Simulation summary

HSE06+D3 run on lautite (CuAsS) finished: average volume per atom = 18.7 Å^3/atom; vs experiment: volume 19.35 Å³/atom (298 K, diffraction)
r²SCAN run on Al1 H1 O2 (Pmn21) finished: average volume per atom = 7.0 Å^3/atom; vs experiment: volume 7.05 Å³/atom (diffraction)
r²SCAN run on TaW3N (P4/nmm) finished: average volume per atom = 13.8 Å^3/atom
r²SCAN run on H2 Na2 S1 Se1 (Pmc21) finished: average volume per atom = 23.6 Å^3/atom
r²SCAN+rVV10 run on Ba3 O9 Ra1 Ta2 (P-3c1) finished: average volume per atom = 16.7 Å^3/atom
r²SCAN+D4 run on Bi2 Po3 (P-3m1) finished: average volume per atom = 37.9 Å^3/atom
optB86b-vdW run on PbHgI4 (Cm) finished: average volume per atom = 41.5 Å^3/atom
r²SCAN run on RbZnAlP2 (Cccm) finished: average volume per atom = 23.1 Å^3/atom
r²SCAN+D4 run on (C4H5O2N3)(NH3) (P1) finished: average volume per atom = 8.6 Å^3/atom
r²SCAN run on Cd3 In1 (Pm-3m) finished: average volume per atom = 22.8 Å^3/atom
r²SCAN+rVV10 run on hcp Tc (P63/mmc) finished: average volume per atom = 14.1 Å^3/atom; vs experiment: volume 14.30 Å³/atom (diffraction)
r²SCAN run on Cl2 Li1 O2 Os1 (I-4m2) finished: average volume per atom = 17.5 Å^3/atom
PBE run on In1 Li1 Mg2 (Pmmn) finished: average volume per atom = 21.2 Å^3/atom
r²SCAN+rVV10 run on Lu5Ni2Sb (I4/mcm) finished: average volume per atom = 22.0 Å^3/atom
r²SCAN run on Li1 S2 Sb1 (R-3m) finished: average volume per atom = 20.4 Å^3/atom
r²SCAN run on F6 Li1 Rb2 Tl1 (Fm-3m) finished: average volume per atom = 15.3 Å^3/atom